Computed values

Ag3Cu3Sn2 [Amm2], +2% (010) biaxial strain, out-of-plane dimension fixed
functional: PET-OMat-S (machine-learned potential)
E_strained − E_unstrained: 7.570 meV atom⁻¹
average in-plane normal stress (+ tensile, − compressive): 3.298 GPa

RuCuAl4 [P4/nmm], (001) in-plane biaxial strain of -2%
functional: r2SCAN meta-GGA
electronic DOS in a window of about ±0.4 eV centered on the Fermi energy: 0.396 states/eV per atom
average in-plane normal stress (+ tensile, − compressive): -2.725 GPa

Pb2BiTaO6 [Amm2]
functional: HSE06@PBE
computed E_g: 2.37 eV

L12 Pd3Au
functional: DFT (PBE)
density: 13.46 g/cm³
nearest-neighbor distance averaged over all atoms: 2.824 Å
a: 3.993 Å
mean bond length between the Au site and its 12 nearest neighbours: 2.824 Å

Ta2Se5 [I4/mmm], in the Ta2S5 lattice
functional: DFT (PBE)
electronic DOS in a window of about ±0.2 eV centered on the Fermi energy: 0.450 states/eV per atom

PtNiSi2 [Pmc21]
functional: DFT (PBEsol)
electronic density of states at the Fermi level N(E_F): 0.240 states/eV per atom

TaNbV2O10 [Amm2], (001) in-plane biaxial strain of +1%
functional: LDA+U
remark: doubtful
orientationally averaged effective hole mass (harmonic average): 2.069 m₀

In3NPAs [Imm2]
functional: PET-MAD-S 1.6 (machine-learned potential)
Hill shear modulus: 33.57 GPa
Hill Young's modulus E_H: 88.18 GPa
Hill-averaged Poisson ratio: 0.313
Vickers hardness (empirical model): 5.069 GPa
speed of sound (longitudinal, polycrystalline): 4.664 km s⁻¹
polycrystalline transverse sound velocity: 2.432 km s⁻¹

CdZnCl4, 2D slab, isotropic in-plane strain of +3.6%
functional: HSE06@PBE
computed E_g: 5.10 eV

aluminium nitride, 2D slab
functional: rSCAN
ionization potential (IP): 5.62 eV

B2 AuZn [Pm-3m]
functional: DFT (PBEsol)
elastic stiffness coefficient c44: 57.64 GPa
Hill-averaged Poisson ratio: 0.426
observed: C44 54.52 GPa (single crystal, ultrasonic pulse echo)

In2Ga3N5 [R3m]
functional: PET-MAD-S 1.6 (machine-learned potential)
remark: without LO-TO splitting
highest phonon wavenumber at q = 0 (without LO–TO splitting): 714 cm⁻¹

PbSnSSe [Pm], -3% biaxial strain in the (001) plane, other dimensions held
functional: B3PW91
computed E_g: 1.19 eV

Na2Be3S4 [P-6m2], +2.4% biaxial strain in the (0001) plane, other dimensions held
functional: HSE06@PBE
computed E_g: 3.57 eV

Ag2CdFeF7 [Imma]
functional: r2SCAN meta-GGA
maximum site-projected spin moment: 4.270 μB

Ag3In4 [I4/mmm], (001) in-plane biaxial strain of -3%
functional: PET-OMat-S (machine-learned potential)
E_strained − E_unstrained: 8.737 meV atom⁻¹
average in-plane normal stress (+ tensile, − compressive): -1.854 GPa

Hg8Te3Se2S3 [P4mm]
functional: DFT-LDA
electronic DOS in a window of about ±0.4 eV centered on the Fermi energy: 0.447 states/eV per atom

Hf3TiS8 [P2/m]
functional: GLLB-SC
computed E_g: 1.03 eV

CrMoB4 [P-6m2], in the WMoB4 lattice
functional: DFT (PBEsol)
electronic DOS in a window of about ±0.4 eV centered on the Fermi energy: 0.387 states/eV per atom

2H-tungsten(IV) selenide [P63/mmc]
functional: optB88-vdW
lowest ω_opt(Γ) (< 0 if imaginary): 30.99 cm⁻¹

SnTiS2Se2 [P3m1]
functional: rVV10
remark: doubtful: the gap is so narrow that the bands may be crossed or inverted
computed E_g: 0.11 eV

TiHf2S4Se2, 2D slab
functional: HSE06 hybrid DFT
conduction band minimum below the vacuum level: 5.14 eV

Ba3Ti2SnO9 [Pmm2], +4.5% uniaxial strain along [010]
functional: DFT (PBEsol)
E_strained − E_unstrained: 17.07 meV atom⁻¹
tension-positive uniaxial stress: 9.001 GPa

Ta2RuN3 [P-62m]
functional: DFT (PBE)
electronic DOS in a window of about ±0.2 eV centered on the Fermi energy: 0.429 states/eV per atom
Drude plasma energy ħω_p averaged over directions: 3.920 eV
ħω_p,ab: 3.225 eV
free-carrier plasma energy in the c direction: 5.030 eV
direction-averaged ρλ: 14.93 10⁻¹⁶ Ω m²
ab-plane ρ × λ: 19.95 10⁻¹⁶ Ω m²